Calculated properties

PBEsol predicts that Mn2Mo in P63/mmc, hexagonal has a computed band gap of 0.00 eV.
r2SCAN predicts that Fe5B2Si in I4/mcm, tetragonal (+0.8% strain applied along the [100] axis) has a computed band gap of 0.00 eV. Measurements on unstrained Fe5B2Si (I4/mcm) find a band gap of 0 eV (metallic, no gap).
PBEsol0 gives Ni2V2O7 in C2/c (remark: not the ground state) a computed band gap of 4.04 eV.
r2SCAN predicts that Pt2Al in Pnma, orthorhombic ((010) in-plane biaxial strain of +1.2%) has a computed band gap of 0.00 eV.